Simulation summary

Formula	Symmetry	Case	Method	Average volume per atom [Å³ per atom]	measured
CsCl-type ruthenium monoaluminide	-	-	DFT-PBE	13.5	volume = 13.39 Å³/atom (diffraction)
orthorhombic HgVLu	Fmm2	-3% biaxial strain in the (010) plane	DFT-PBEsol	19.3	-
Ta5NbN6	Cm	+2% uniaxial strain along [100]	DFT-r2SCAN	11.5	-
cubic PbSnBa2O6	Fm-3m	-0.8% biaxial strain in the (110) plane	CHGNet 0.3.0 (machine-learned potential)	15.6	-
tetragonal Zr2CaBaO6	I-42m	-	DFT-r2SCAN	14.0	-
B2 ruthenium monosilicide	-	-	MACE-MPA-0 (machine-learned potential)	12.6	-
monoclinic AlGaN2O8	C2	-1.6% biaxial strain in the (001) plane	DFT-PBE	10.9	-
orthorhombic Hf2SiGe	Pmmm	-	DFT-PBE	18.4	-